Relaxed structures from a DFT study of Re on Li's site in LiTaO3 (R3c)

They can include metastable forms and reference structures, such as a clean host or a free molecule. Learned potentials proposed many of the starting structures, and made any amorphous part.

A periodic cell (Li15O48ReTa16, charge +4, atomic moments summing to 1.9 μB), relaxed in r2SCAN with forces of up to 0.17 eV/Å left:
80
Lattice="5.1374 -8.8982 0 -5.1374 -8.8982 0 -5.1374 -2.9661 -9.201" pbc="T T T"
Li -7.636 -16.254 -9.184
Li -2.636 -16.275 -9.183
Li -5.122 -11.93 -9.165
Re -0.006 -11.918 -8.977
Ta -5.139 -14.83 -8.456
Ta -7.561 -10.313 -8.495
Ta -2.686 -10.258 -8.524
Ta -5.141 -6.117 -8.484
O -4.258 -19.554 -7.62
O -1.457 -11.693 -7.629
O -4.506 -4.38 -7.592
O -4.112 -16.145 -7.516
O -6.794 -15.056 -7.523
O -1.637 -15.029 -7.514
O -4.501 -13.282 -7.522
O -6.706 -11.693 -7.508
O -4.202 -10.578 -7.499
O -7.037 -8.85 -7.487
O -1.906 -8.853 -7.515
O -4.139 -7.309 -7.493
Li -5.127 -17.768 -6.935
Li -7.666 -13.36 -6.919
Li -2.594 -13.363 -6.915
Li -5.129 -8.916 -6.72
Ta -2.583 -16.31 -6.156
Ta -5.124 -11.884 -6.158
Ta -2.557 -7.402 -6.154
Ta 0.021 -11.866 -6.013
O -3.602 -17.643 -5.224
O -3.221 -14.779 -5.198
O -6.133 -13.184 -5.188
O -0.964 -13.22 -5.184
O -3.461 -12.091 -5.222
O -5.745 -10.329 -5.23
O -0.688 -10.343 -5.195
O -3.57 -8.714 -5.211
O -6.074 -7.63 -5.213
O -0.914 -7.606 -5.19
O -3.196 -5.851 -5.228
O -3.457 -3.114 -5.175
Li -5.137 -14.813 -4.659
Li -2.64 -10.372 -4.618
Li -7.643 -10.313 -4.634
Li -5.102 -5.993 -4.592
Ta -2.586 -13.404 -3.887
Ta -5.139 -8.894 -3.875
Ta -0.043 -8.845 -3.894
Ta -2.524 -4.437 -3.87
O -1.664 -18.027 -2.942
O -1.576 -14.668 -2.875
O -4.227 -13.554 -2.906
O 0.945 -13.542 -2.904
O -1.918 -11.841 -2.898
O -4.117 -10.216 -2.926
O 0.951 -10.232 -2.915
O -1.649 -9.085 -2.869
O 0.661 -7.371 -2.895
O -4.501 -7.349 -2.934
O -1.562 -5.788 -2.905
O -1.902 -2.927 -2.857
Li -2.535 -16.335 -2.355
Li -5.111 -11.847 -2.382
Li -2.605 -7.405 -2.357
Li -0.014 -11.89 -2.23
Ta -2.53 -10.486 -1.659
Ta 2.418 -10.357 -1.68
Ta -0.009 -5.935 -1.651
Ta 0.062 -14.772 -1.625
O -0.914 -16.248 -0.619
O -0.617 -13.302 -0.617
O -3.619 -11.688 -0.618
O 1.565 -11.673 -0.607
O -0.955 -10.591 -0.6
O -3.393 -8.87 -0.589
O 1.953 -8.826 -0.619
O -0.989 -7.286 -0.623
O -3.472 -6.16 -0.61
O 1.66 -6.092 -0.626
O -0.676 -4.404 -0.625
O -0.887 -1.515 -0.583

A periodic cell (Li15O48ReTa16, charge +2, atomic moments summing to 2 μB), relaxed in r2SCAN with forces of up to 0.33 eV/Å left:
80
Lattice="5.1374 -8.8982 0 -5.1374 -8.8982 0 -5.1374 -2.9661 -9.201" pbc="T T T"
Li -7.664 -16.284 -9.181
Li -2.609 -16.298 -9.181
Li -5.128 -11.909 -9.187
Re 0.005 -11.864 -8.789
Ta -5.138 -14.829 -8.476
Ta -7.585 -10.324 -8.508
Ta -2.683 -10.302 -8.508
Ta -5.146 -6.072 -8.51
O -4.192 -19.384 -7.541
O -4.107 -16.137 -7.526
O -6.784 -15.062 -7.527
O -1.629 -15.029 -7.515
O -4.513 -13.28 -7.532
O -6.716 -11.693 -7.512
O -1.659 -11.731 -7.54
O -4.254 -10.56 -7.519
O -1.919 -8.862 -7.521
O -7.016 -8.826 -7.525
O -4.134 -7.301 -7.518
O -4.414 -4.466 -7.55
Li -5.139 -17.727 -6.87
Li -7.649 -13.372 -6.873
Li -2.616 -13.384 -6.876
Li -5.138 -8.898 -6.768
Ta -2.569 -16.312 -6.168
Ta -5.139 -11.872 -6.166
Ta -0.001 -11.864 -6.155
Ta -2.561 -7.418 -6.166
O -3.582 -17.634 -5.228
O -3.21 -14.774 -5.221
O -6.146 -13.19 -5.217
O -0.981 -13.207 -5.207
O -3.488 -12.081 -5.22
O -5.772 -10.331 -5.222
O -0.668 -10.343 -5.202
O -3.571 -8.733 -5.216
O -6.061 -7.626 -5.216
O -0.913 -7.626 -5.217
O -3.2 -5.875 -5.228
O -3.485 -3.146 -5.205
Li -2.548 -19.243 -4.593
Li -5.134 -14.828 -4.632
Li -2.607 -10.385 -4.59
Li -5.111 -5.963 -4.598
Ta -2.549 -13.372 -3.896
Ta -5.137 -8.898 -3.871
Ta -0.026 -8.906 -3.894
Ta -2.563 -4.421 -3.894
O -1.651 -18.013 -2.931
O -1.58 -14.679 -2.88
O -4.213 -13.554 -2.931
O 0.93 -13.553 -2.912
O -1.925 -11.822 -2.916
O -4.119 -10.219 -2.929
O 1.002 -10.213 -2.91
O -1.645 -9.087 -2.882
O -4.496 -7.355 -2.932
O 0.648 -7.368 -2.93
O -1.567 -5.769 -2.926
O -1.906 -2.923 -2.887
Li -2.572 -16.343 -2.335
Li -5.103 -11.858 -2.343
Li 0.002 -11.861 -2.265
Li -2.591 -7.395 -2.336
Ta 0 -5.936 -1.673
Ta 0.036 -14.8 -1.608
Ta -2.555 -10.433 -1.613
Ta 2.525 -10.369 -1.609
O -0.918 -16.212 -0.57
O -0.627 -13.304 -0.621
O -3.596 -11.72 -0.645
O 1.57 -11.687 -0.615
O -0.933 -10.595 -0.617
O -3.298 -8.89 -0.571
O 1.933 -8.814 -0.649
O -0.984 -7.271 -0.642
O -3.463 -6.152 -0.642
O 1.651 -6.112 -0.637
O -0.662 -4.405 -0.647
O -0.912 -1.588 -0.565

A periodic cell (Li15O48ReTa16), relaxed in r2SCAN with forces of up to 0.20 eV/Å left:
80
Lattice="5.1374 -8.8982 0 -5.1374 -8.8982 0 -5.1374 -2.9661 -9.201" pbc="T T T"
Li -5.131 -11.82 -9.175
Li -7.669 -7.452 -9.182
Li -2.618 -7.43 -9.187
Re 0.001 -11.875 -8.718
Ta -5.14 -14.836 -8.517
Ta -7.858 -10.471 -8.522
Ta -2.434 -10.478 -8.518
Ta -5.135 -5.772 -8.519
O -6.767 -15.081 -7.551
O -4.119 -16.123 -7.546
O -1.609 -14.993 -7.526
O -4.534 -13.307 -7.55
O -6.766 -11.695 -7.524
O -4.185 -10.643 -7.545
O -7.123 -8.864 -7.542
O -1.903 -8.92 -7.524
O -4.117 -7.205 -7.537
O -4.332 -19.313 -7.37
O -1.671 -11.897 -7.363
O -4.274 -4.399 -7.374
Li -5.14 -8.904 -7.044
Li -2.679 -13.459 -6.822
Li -7.556 -13.393 -6.824
Li -0.037 -8.755 -6.822
Ta -2.53 -16.374 -6.248
Ta -5.117 -11.812 -6.242
Ta -2.633 -7.436 -6.248
Ta -0.003 -11.874 -6.032
O -3.203 -14.788 -5.251
O -6.149 -13.186 -5.255
O -5.796 -10.326 -5.259
O -3.581 -8.761 -5.255
O -3.598 -17.601 -5.218
O -3.519 -12.113 -5.212
O -6.05 -7.623 -5.248
O -0.933 -7.636 -5.245
O -3.166 -5.894 -5.219
O -0.945 -13.245 -5.111
O -0.717 -10.367 -5.111
O -3.478 -3.103 -5.11
Li -2.556 -19.212 -4.619
Li -2.635 -10.411 -4.612
Li -5.082 -5.982 -4.614
Li -0.004 -5.936 -4.607
Ta -2.613 -13.431 -3.907
Ta -5.139 -8.904 -3.907
Ta -0.047 -8.835 -3.906
Ta -2.491 -4.455 -3.907
O -1.665 -18.009 -2.98
O -4.13 -10.243 -2.979
O -4.482 -7.363 -2.98
O -1.601 -14.715 -2.883
O -4.212 -13.583 -2.894
O 0.95 -13.566 -2.938
O -1.936 -11.848 -2.939
O 0.986 -10.203 -2.936
O -1.666 -9.064 -2.884
O 0.626 -7.366 -2.898
O -1.542 -5.761 -2.9
O -1.875 -2.936 -2.886
Li 0 -11.872 -2.35
Li -2.567 -7.37 -2.291
Li 2.529 -7.436 -2.291
Li 0.028 -2.992 -2.275
Ta 0.026 -14.777 -1.666
Ta -2.532 -10.45 -1.673
Ta 2.498 -10.394 -1.672
Ta -0.001 -5.943 -1.501
O -0.885 -16.227 -0.665
O -0.659 -13.308 -0.658
O -3.586 -11.701 -0.655
O 1.57 -11.72 -0.656
O -3.326 -8.928 -0.667
O 1.939 -8.853 -0.656
O -3.497 -6.159 -0.651
O -0.927 -1.565 -0.666
O -0.924 -10.581 -0.649
O -1.052 -7.25 -0.594
O 1.66 -6.189 -0.59
O -0.608 -4.376 -0.592

A periodic cell (Li15O48ReTa16, charge +6), relaxed in r2SCAN with forces of up to 0.12 eV/Å left:
80
Lattice="5.1374 -8.8982 0 -5.1374 -8.8982 0 -5.1374 -2.9661 -9.201" pbc="T T T"
Li -7.611 -16.27 -9.168
Li -2.653 -16.238 -9.172
Li -5.154 -11.956 -9.176
Re -0.003 -11.864 -8.962
Ta -7.518 -10.261 -8.474
Ta -2.766 -10.265 -8.47
Ta -5.137 -6.153 -8.477
Ta -5.143 -14.821 -8.439
O -4.261 -19.592 -7.619
O -1.456 -11.685 -7.613
O -4.568 -4.307 -7.622
O -4.099 -16.135 -7.511
O -6.8 -15.063 -7.508
O -1.624 -15.01 -7.497
O -4.518 -13.261 -7.516
O -6.738 -11.688 -7.497
O -4.266 -10.536 -7.464
O -1.909 -8.876 -7.506
O -7 -8.826 -7.467
O -4.144 -7.317 -7.475
Li -5.146 -17.725 -6.913
Li -7.652 -13.354 -6.915
Li -2.618 -13.38 -6.918
Li -5.137 -8.888 -6.655
Ta -2.591 -16.308 -6.144
Ta -5.131 -11.877 -6.142
Ta -2.564 -7.391 -6.141
Ta -0.005 -11.859 -5.954
O -3.622 -17.638 -5.22
O -3.235 -14.785 -5.177
O -6.135 -13.192 -5.181
O -0.966 -13.24 -5.164
O -3.471 -12.101 -5.204
O -5.75 -10.334 -5.195
O -0.719 -10.338 -5.163
O -3.586 -8.698 -5.193
O -6.088 -7.637 -5.188
O -0.923 -7.601 -5.177
O -3.197 -5.841 -5.208
O -3.464 -3.103 -5.163
Li -5.145 -14.82 -4.673
Li -2.675 -10.361 -4.66
Li -7.647 -10.291 -4.663
Li -5.099 -6.017 -4.656
Ta -2.596 -13.44 -3.887
Ta -5.144 -8.891 -3.858
Ta -0.073 -8.825 -3.889
Ta -2.48 -4.411 -3.884
O -1.666 -18.013 -2.909
O -4.222 -13.547 -2.883
O 0.951 -13.48 -2.891
O -1.88 -11.874 -2.897
O -4.112 -10.215 -2.908
O 0.927 -10.224 -2.897
O 0.642 -7.362 -2.884
O -4.505 -7.341 -2.906
O -1.567 -5.766 -2.885
O -1.578 -14.686 -2.833
O -1.659 -9.082 -2.833
O -1.899 -2.908 -2.834
Li -2.576 -16.33 -2.404
Li -5.113 -11.847 -2.416
Li -2.589 -7.384 -2.421
Li -0.002 -11.855 -2.189
Ta 0.119 -14.682 -1.701
Ta -2.508 -10.557 -1.71
Ta 2.378 -10.341 -1.705
Ta -0.002 -5.928 -1.647
O -0.811 -16.389 -0.556
O -0.609 -13.319 -0.594
O -3.623 -11.667 -0.585
O 1.563 -11.649 -0.594
O -0.971 -10.603 -0.59
O -3.522 -8.892 -0.563
O 1.981 -8.815 -0.589
O -0.994 -7.283 -0.614
O -3.496 -6.189 -0.581
O 1.664 -6.107 -0.61
O -0.685 -4.39 -0.615
O -0.817 -1.405 -0.557

A periodic cell (Li15O48ReTa16, charge +1, atomic moments summing to 1 μB), relaxed in r2SCAN with forces of up to 0.20 eV/Å left:
80
Lattice="5.1374 -8.8982 0 -5.1374 -8.8982 0 -5.1374 -2.9661 -9.201" pbc="T T T"
Li -5.154 -11.883 -9.197
Li -7.68 -7.441 -9.176
Li -2.584 -7.386 -9.164
Re 0.125 -11.901 -8.766
Ta -5.133 -14.826 -8.499
Ta -7.771 -10.451 -8.506
Ta -2.631 -10.349 -8.504
Ta -5.118 -5.825 -8.534
O -4.111 -16.123 -7.541
O -6.762 -15.05 -7.528
O -1.599 -14.989 -7.535
O -4.516 -13.28 -7.546
O -1.581 -11.775 -7.538
O -6.747 -11.717 -7.51
O -4.218 -10.589 -7.517
O -7.091 -8.855 -7.539
O -1.926 -8.873 -7.518
O -4.108 -7.212 -7.54
O -4.278 -19.334 -7.396
O -4.311 -4.41 -7.381
Li -5.178 -17.67 -6.861
Li -2.607 -13.384 -6.865
Li -5.165 -8.867 -6.917
Li -7.593 -13.39 -6.796
Ta -2.533 -16.354 -6.244
Ta -5.147 -11.871 -6.179
Ta -2.622 -7.406 -6.216
Ta 0.009 -11.833 -6.05
O -3.589 -17.598 -5.223
O -3.196 -14.782 -5.248
O -6.156 -13.191 -5.218
O -0.974 -13.208 -5.18
O -3.503 -12.097 -5.226
O -5.786 -10.336 -5.244
O -3.582 -8.737 -5.242
O -6.047 -7.627 -5.246
O -0.932 -7.62 -5.235
O -3.187 -5.867 -5.207
O -0.716 -10.342 -5.139
O -3.491 -3.1 -5.106
Li -2.551 -19.205 -4.586
Li -5.133 -14.841 -4.612
Li -2.632 -10.393 -4.624
Li -5.115 -5.965 -4.605
Ta -2.599 -13.433 -3.909
Ta -5.136 -8.904 -3.896
Ta -0.03 -8.836 -3.908
Ta -2.552 -4.447 -3.859
O -1.662 -18.008 -2.971
O -1.904 -11.853 -2.954
O -4.116 -10.243 -2.977
O -1.592 -14.71 -2.881
O -4.216 -13.565 -2.916
O 0.928 -13.571 -2.898
O 0.999 -10.191 -2.929
O -1.649 -9.072 -2.892
O -4.5 -7.37 -2.941
O 0.632 -7.348 -2.911
O -1.566 -5.766 -2.88
O -1.892 -2.933 -2.877
Li -5.108 -11.87 -2.318
Li 0.016 -11.874 -2.308
Li 2.526 -7.452 -2.349
Li -2.592 -7.407 -2.288
Ta -2.51 -10.471 -1.695
Ta 0.008 -14.823 -1.601
Ta 2.507 -10.372 -1.642
Ta -0.033 -5.927 -1.556
O -3.565 -11.709 -0.661
O -0.911 -10.6 -0.653
O -3.258 -8.905 -0.696
O -0.896 -1.571 -0.67
O -0.649 -13.324 -0.62
O 1.577 -11.702 -0.638
O 1.937 -8.828 -0.646
O -1.005 -7.249 -0.585
O -3.488 -6.172 -0.642
O 1.679 -6.149 -0.617
O -0.609 -4.383 -0.602
O -0.88 -16.256 -0.549

A periodic cell (Li15O48ReTa16, charge +3, atomic moments summing to 2.9 μB), relaxed in r2SCAN with forces of up to 0.19 eV/Å left:
80
Lattice="5.1374 -8.8982 0 -5.1374 -8.8982 0 -5.1374 -2.9661 -9.201" pbc="T T T"
Li -7.652 -16.268 -9.176
Li -2.627 -16.288 -9.178
Li -5.118 -11.925 -9.176
Re 0.004 -11.865 -8.96
Ta -5.137 -14.83 -8.464
Ta -7.571 -10.329 -8.504
Ta -2.68 -10.292 -8.502
Ta -5.157 -6.077 -8.508
O -4.241 -19.511 -7.598
O -1.53 -11.716 -7.591
O -4.499 -4.362 -7.599
O -4.116 -16.146 -7.519
O -6.788 -15.053 -7.521
O -1.638 -15.034 -7.511
O -4.502 -13.283 -7.524
O -6.707 -11.699 -7.508
O -4.225 -10.572 -7.5
O -1.916 -8.855 -7.515
O -7.04 -8.849 -7.5
O -4.139 -7.273 -7.501
Li -5.131 -17.766 -6.92
Li -7.681 -13.362 -6.92
Li -2.593 -13.362 -6.918
Li -5.133 -8.898 -6.74
Ta -2.579 -16.309 -6.161
Ta -5.132 -11.88 -6.159
Ta -2.558 -7.407 -6.16
Ta 0.001 -11.865 -6.039
O -3.595 -17.643 -5.228
O -3.217 -14.776 -5.205
O -6.138 -13.192 -5.199
O -0.968 -13.221 -5.187
O -3.472 -12.085 -5.221
O -5.76 -10.333 -5.223
O -0.686 -10.344 -5.191
O -3.576 -8.72 -5.219
O -6.072 -7.631 -5.213
O -0.918 -7.617 -5.195
O -3.203 -5.856 -5.231
O -3.476 -3.126 -5.188
Li -5.137 -14.825 -4.655
Li -2.63 -10.371 -4.602
Li -7.662 -10.326 -4.609
Li -5.108 -5.988 -4.591
Ta -2.583 -13.385 -3.878
Ta -5.138 -8.898 -3.871
Ta -0.02 -8.869 -3.88
Ta -2.533 -4.443 -3.878
O -1.654 -18.019 -2.933
O -1.58 -14.671 -2.88
O -4.228 -13.543 -2.906
O 0.935 -13.541 -2.913
O -1.916 -11.835 -2.914
O -4.115 -10.218 -2.93
O 0.985 -10.217 -2.91
O -1.637 -9.091 -2.881
O -4.499 -7.35 -2.934
O 0.664 -7.362 -2.905
O -1.565 -5.786 -2.906
O -1.91 -2.93 -2.883
Li -5.123 -11.832 -2.352
Li -2.541 -16.338 -2.337
Li -2.597 -7.417 -2.349
Li -0.001 -11.868 -2.243
Ta 0.053 -14.771 -1.625
Ta -2.537 -10.458 -1.631
Ta 2.489 -10.37 -1.629
Ta 0.003 -5.935 -1.646
O -0.933 -16.213 -0.612
O -0.626 -13.302 -0.618
O -3.597 -11.705 -0.622
O 1.565 -11.688 -0.612
O -0.935 -10.596 -0.609
O -3.296 -8.878 -0.613
O 1.945 -8.823 -0.626
O -0.978 -7.281 -0.623
O -3.473 -6.157 -0.62
O 1.656 -6.105 -0.617
O -0.676 -4.412 -0.623
O -0.906 -1.603 -0.607

A periodic cell (Li15O48ReTa16, charge +5, atomic moments summing to 1 μB), relaxed in r2SCAN with forces of up to 0.14 eV/Å left:
80
Lattice="5.1374 -8.8982 0 -5.1374 -8.8982 0 -5.1374 -2.9661 -9.201" pbc="T T T"
Li -7.613 -16.262 -9.198
Li -2.629 -16.259 -9.178
Li -5.121 -11.944 -9.174
Re -0.038 -11.88 -8.977
Ta -5.139 -14.826 -8.452
Ta -7.534 -10.32 -8.514
Ta -2.729 -10.258 -8.499
Ta -5.115 -6.143 -8.465
O -4.267 -19.616 -7.64
O -1.482 -11.686 -7.619
O -4.527 -4.352 -7.605
O -4.111 -16.14 -7.512
O -6.797 -15.064 -7.522
O -1.624 -15.029 -7.514
O -4.503 -13.274 -7.523
O -6.711 -11.7 -7.505
O -4.238 -10.558 -7.491
O -7.048 -8.864 -7.483
O -1.899 -8.867 -7.514
O -4.138 -7.338 -7.48
Li -5.126 -17.762 -6.941
Li -7.669 -13.36 -6.939
Li -2.605 -13.385 -6.915
Li -5.15 -8.919 -6.696
Ta -2.586 -16.315 -6.159
Ta -5.121 -11.885 -6.153
Ta -2.555 -7.402 -6.149
Ta 0.007 -11.881 -5.989
O -3.611 -17.646 -5.225
O -3.214 -14.785 -5.19
O -6.128 -13.192 -5.183
O -0.961 -13.24 -5.166
O -3.462 -12.1 -5.217
O -5.742 -10.336 -5.22
O -0.695 -10.348 -5.193
O -3.567 -8.712 -5.2
O -6.077 -7.642 -5.212
O -0.912 -7.598 -5.188
O -3.193 -5.851 -5.221
O -3.458 -3.113 -5.177
Li -5.125 -14.814 -4.672
Li -7.639 -10.304 -4.681
Li -2.648 -10.376 -4.631
Li -5.1 -6.013 -4.617
Ta -2.583 -13.416 -3.879
Ta -5.137 -8.895 -3.873
Ta -0.06 -8.831 -3.906
Ta -2.496 -4.427 -3.886
O -1.665 -18.026 -2.932
O -4.231 -13.558 -2.907
O 0.947 -13.506 -2.911
O -1.927 -11.849 -2.888
O -4.124 -10.217 -2.917
O 0.925 -10.241 -2.909
O -1.652 -9.09 -2.868
O 0.649 -7.372 -2.893
O -4.506 -7.34 -2.933
O -1.571 -5.78 -2.892
O -1.578 -14.679 -2.846
O -1.896 -2.919 -2.845
Li -2.562 -16.334 -2.399
Li -5.102 -11.856 -2.415
Li -2.603 -7.411 -2.388
Li -0.038 -11.876 -2.217
Ta 0.11 -14.716 -1.673
Ta -2.534 -10.489 -1.663
Ta 2.379 -10.351 -1.721
Ta -0.005 -5.924 -1.654
O -0.829 -16.296 -0.568
O -0.606 -13.303 -0.615
O -3.618 -11.683 -0.597
O 1.577 -11.655 -0.597
O -0.961 -10.594 -0.597
O -3.428 -8.859 -0.601
O 1.986 -8.816 -0.62
O -0.979 -7.293 -0.626
O -3.477 -6.157 -0.597
O 1.667 -6.098 -0.627
O -0.669 -4.393 -0.62
O -0.811 -1.434 -0.563

A periodic cell (Li15O48ReTa16, charge +6), relaxed in r2SCAN with forces of up to 0.18 eV/Å left:
80
Lattice="5.1374 -8.8982 0 -5.1374 -8.8982 0 -5.1374 -2.9661 -9.201" pbc="T T T"
Li -2.59 -7.475 -9.188
Li -7.64 -7.393 -9.182
Ta -5.137 -14.835 -8.439
Ta -2.658 -10.42 -8.389
Ta -7.703 -10.283 -8.391
Ta -5.059 -5.983 -8.39
Li -5.134 -8.891 -7.619
O -1.602 -15.026 -7.474
O -6.726 -11.675 -7.485
O -1.932 -8.896 -7.473
O -4.116 -7.291 -7.452
O -4.171 -19.431 -7.378
O -4.135 -16.156 -7.446
O -6.781 -15.031 -7.442
O -4.484 -13.312 -7.445
O -1.638 -11.701 -7.379
O -4.255 -10.578 -7.437
O -7.033 -8.823 -7.444
O -4.453 -4.457 -7.395
Li -2.555 -13.373 -6.905
Li -7.684 -13.317 -6.919
Li -0.027 -8.896 -6.894
Ta -0.005 -11.873 -6.278
Ta -2.639 -16.285 -6.176
Ta -5.128 -11.949 -6.192
Ta -2.509 -7.363 -6.181
O -3.23 -14.762 -5.186
O -6.154 -13.22 -5.193
O -0.9 -7.619 -5.181
O -3.534 -17.579 -5.111
O -1.006 -13.116 -5.106
O -3.563 -12.066 -5.108
O -5.881 -10.385 -5.147
O -0.569 -10.367 -5.104
O -3.491 -8.803 -5.149
O -6.049 -7.532 -5.139
O -3.186 -5.952 -5.102
O -3.557 -3.216 -5.094
Li -2.477 -10.474 -4.993
Li -7.836 -10.408 -4.981
Li -5.105 -5.818 -4.936
Li -0.002 -5.932 -4.509
Ta -5.136 -8.917 -4.273
Ta -2.587 -13.442 -3.891
Ta -0.082 -8.837 -3.886
Ta -2.475 -4.405 -3.892
Li 0.005 -11.856 -3.48
O 0.941 -13.496 -2.878
O -1.883 -11.854 -2.893
O 0.949 -10.233 -2.882
O 0.618 -7.368 -2.858
O -1.554 -5.738 -2.852
O -1.566 -14.693 -2.796
O -4.191 -13.575 -2.848
O -1.663 -9.081 -2.784
O -1.891 -2.906 -2.796
O -1.445 -17.966 -2.664
O -4.263 -10.066 -2.67
O -4.565 -7.562 -2.659
Li 2.474 -7.378 -2.305
Li -2.496 -7.336 -2.296
Li 0.03 -3.061 -2.277
Ta 0.061 -14.569 -1.641
Ta -2.381 -10.566 -1.646
Ta 2.316 -10.459 -1.642
Ta -0.004 -5.935 -1.565
Re -5.141 -8.889 -1.325
O -3.567 -11.653 -0.58
O 1.977 -8.882 -0.576
O -1.063 -7.222 -0.552
O -3.538 -6.167 -0.575
O -0.585 -4.362 -0.554
O -0.828 -1.411 -0.551
O -0.806 -16.371 -0.53
O -0.694 -13.329 -0.479
O 1.6 -11.736 -0.493
O -0.92 -10.551 -0.489
O -3.508 -8.923 -0.543
O 1.642 -6.208 -0.541
Li -0.052 -8.854 -0.002

A periodic cell (Li15O48ReTa16, charge +6), relaxed in HSE06 with forces of up to 0.17 eV/Å left:
80
Lattice="5.1374 -8.8982 0 -5.1374 -8.8982 0 -5.1374 -2.9661 -9.201" pbc="T T T"
Li -7.609 -16.277 -9.181
Li -2.65 -16.235 -9.184
Li -5.159 -11.958 -9.188
Re -0.001 -11.863 -8.951
Ta -7.523 -10.259 -8.471
Ta -2.764 -10.271 -8.467
Ta -5.134 -6.148 -8.476
Ta -5.143 -14.821 -8.442
O -4.26 -19.611 -7.615
O -1.437 -11.672 -7.612
O -4.584 -4.295 -7.618
O -4.097 -16.118 -7.508
O -6.787 -15.075 -7.508
O -1.612 -15.02 -7.497
O -4.534 -13.265 -7.514
O -6.735 -11.67 -7.495
O -4.252 -10.548 -7.462
O -1.928 -8.88 -7.504
O -7.019 -8.831 -7.464
O -4.144 -7.297 -7.47
Li -5.151 -17.725 -6.927
Li -7.647 -13.355 -6.927
Li -2.617 -13.384 -6.934
Li -5.139 -8.891 -6.669
Ta -2.593 -16.311 -6.142
Ta -5.127 -11.877 -6.14
Ta -2.566 -7.389 -6.141
Ta -0.006 -11.859 -5.946
O -3.625 -17.622 -5.214
O -3.219 -14.787 -5.175
O -6.136 -13.177 -5.175
O -0.97 -13.225 -5.159
O -3.481 -12.112 -5.202
O -5.735 -10.337 -5.194
O -0.703 -10.338 -5.16
O -3.588 -8.684 -5.191
O -6.097 -7.648 -5.187
O -0.934 -7.61 -5.173
O -3.181 -5.844 -5.206
O -3.475 -3.115 -5.16
Li -5.144 -14.822 -4.684
Li -2.675 -10.364 -4.674
Li -7.648 -10.292 -4.678
Li -5.098 -6.019 -4.671
Ta -2.594 -13.447 -3.886
Ta -5.144 -8.892 -3.855
Ta -0.081 -8.824 -3.887
Ta -2.476 -4.408 -3.883
O -1.657 -18.022 -2.906
O -4.21 -13.56 -2.88
O 0.96 -13.491 -2.889
O -1.895 -11.877 -2.894
O -4.11 -10.203 -2.902
O 0.929 -10.209 -2.893
O 0.624 -7.364 -2.88
O -4.519 -7.343 -2.903
O -1.563 -5.748 -2.88
O -1.574 -14.674 -2.829
O -1.653 -9.092 -2.83
O -1.913 -2.91 -2.832
Li -2.579 -16.334 -2.421
Li -5.114 -11.851 -2.432
Li -2.591 -7.387 -2.437
Li -0.003 -11.858 -2.199
Ta 0.129 -14.68 -1.706
Ta -2.512 -10.567 -1.714
Ta 2.373 -10.333 -1.71
Ta -0.002 -5.929 -1.648
O -0.593 -13.326 -0.593
O -3.625 -11.655 -0.584
O 1.564 -11.63 -0.593
O -0.985 -10.611 -0.59
O 1.993 -8.816 -0.59
O -1.005 -7.267 -0.607
O -3.504 -6.197 -0.582
O 1.654 -6.126 -0.604
O -0.664 -4.388 -0.61
O -0.796 -16.405 -0.536
O -3.543 -8.894 -0.542
O -0.808 -1.38 -0.538

A periodic cell (Li15O48ReTa16, charge +5, net moment 1 μB), relaxed in HSE06 with forces of up to 0.32 eV/Å left:
80
Lattice="5.1374 -8.8982 0 -5.1374 -8.8982 0 -5.1374 -2.9661 -9.201" pbc="T T T"
Li -2.625 -16.255 -9.19
Li -5.125 -11.948 -9.185
Re -0.033 -11.876 -8.963
Ta -5.139 -14.827 -8.455
Ta -7.541 -10.322 -8.514
Ta -2.725 -10.262 -8.502
Ta -5.111 -6.138 -8.462
O -4.264 -19.634 -7.632
O -1.459 -11.675 -7.624
O -4.537 -4.342 -7.604
O -4.108 -16.123 -7.51
O -6.785 -15.075 -7.521
O -1.611 -15.038 -7.515
O -4.52 -13.278 -7.522
O -6.709 -11.683 -7.503
O -4.22 -10.571 -7.49
O -7.069 -8.87 -7.483
O -1.918 -8.87 -7.513
O -4.138 -7.318 -7.474
Li -5.132 -17.759 -6.953
Li -7.665 -13.361 -6.952
Li -2.607 -13.388 -6.929
Li -5.152 -8.923 -6.71
Ta -2.586 -16.318 -6.158
Ta -5.118 -11.885 -6.152
Ta -2.557 -7.401 -6.148
Ta 0.011 -11.881 -5.979
O -3.613 -17.629 -5.218
O -3.197 -14.788 -5.187
O -6.129 -13.175 -5.176
O -0.965 -13.224 -5.161
O -3.471 -12.111 -5.216
O -5.728 -10.337 -5.22
O -0.678 -10.348 -5.191
O -3.57 -8.699 -5.198
O -6.086 -7.655 -5.214
O -0.922 -7.607 -5.184
O -3.176 -5.854 -5.218
O -3.467 -3.125 -5.171
Li -5.122 -14.815 -4.683
Li -7.638 -10.304 -4.697
Li -2.648 -10.379 -4.642
Li -5.098 -6.017 -4.632
Ta -2.582 -13.421 -3.877
Ta -5.138 -8.897 -3.869
Ta -0.069 -8.829 -3.904
Ta -2.493 -4.426 -3.882
O -1.657 -18.035 -2.93
O -4.22 -13.573 -2.904
O 0.957 -13.52 -2.906
O -1.946 -11.849 -2.884
O -4.125 -10.206 -2.914
O 0.926 -10.227 -2.904
O -1.646 -9.097 -2.866
O 0.632 -7.375 -2.89
O -4.521 -7.343 -2.933
O -1.566 -5.763 -2.885
O -1.576 -14.665 -2.842
O -1.911 -2.922 -2.842
Li -2.563 -16.336 -2.413
Li -5.103 -11.86 -2.43
Li -2.607 -7.415 -2.397
Li -0.043 -11.88 -2.227
Ta 0.118 -14.721 -1.673
Ta -2.543 -10.493 -1.662
Ta 2.372 -10.344 -1.726
Ta -0.005 -5.926 -1.654
O -0.81 -16.311 -0.553
O -0.59 -13.311 -0.614
O -3.62 -11.672 -0.595
O 1.577 -11.636 -0.595
O -0.976 -10.603 -0.598
O -3.447 -8.859 -0.586
O 1.997 -8.819 -0.621
O -0.988 -7.278 -0.62
O -3.484 -6.162 -0.597
O 1.658 -6.115 -0.624
O -0.647 -4.39 -0.616
O -0.801 -1.409 -0.548
Li -2.473 -13.301 -0.01
